According to HSE06, K4Sn3Se8 (Ccce) has a calculated smallest direct band-gap energy Eg,dir of 2.42 eV, a calculated fundamental gap including spin–orbit effects of 2.35 eV and a calculated minimum vertical band gap in the presence of SOC of 2.35 eV.

According to r2SCAN, sodium dimolybdate (Cmce) has a calculated smallest direct band-gap energy Eg,dir of 3.53 eV.

At the HSE06 level, AgHgNiF6 (C2/c) shows a calculated smallest direct band-gap energy Eg,dir of 2.29 eV and a calculated fundamental gap including spin–orbit effects of 2.23 eV.

At the HSE06 level, Rb2LiYSb2 (Ibam) shows a calculated smallest direct band-gap energy Eg,dir of 1.55 eV, a calculated fundamental gap including spin–orbit effects of 1.50 eV and a calculated minimum vertical band gap in the presence of SOC of 1.52 eV.

At the r2SCAN+rVV10 level, Na3AcSb2Se6 (C2/m) shows a calculated smallest direct band-gap energy Eg,dir of 2.10 eV and a calculated fundamental gap including spin–orbit effects of 1.78 eV.

At the r2SCAN+rVV10 level, RbYGeSe3 (P21/m) shows a calculated smallest direct band-gap energy Eg,dir of 1.25 eV.

According to HSE06, Fr2PdF4 (P4/mmm) has a calculated smallest direct band-gap energy Eg,dir of 4.16 eV, a calculated fundamental gap including spin–orbit effects of 4.11 eV and a calculated minimum vertical band gap in the presence of SOC of 4.11 eV.

At the HSE06 level, Zn3Ga2Te6 (C2) shows a calculated smallest direct band-gap energy Eg,dir of 1.60 eV, a calculated fundamental gap including spin–orbit effects of 1.26 eV and a calculated minimum vertical band gap in the presence of SOC of 1.32 eV. In the lab, Zn3Ga2Te6 (alloy, F-43m) shows a band gap of 1.53 eV (300 K, handbook value).